First-principles data

r²SCAN-L run on delta-CsPbI3 finished: volume per atom = 46.2 A^3/atom [measured: volume 47.46 Å³/atom (295 K, diffraction)]
vdW-DF2 run on NiPS3 in C2/m finished: volume per atom = 20.8 A^3/atom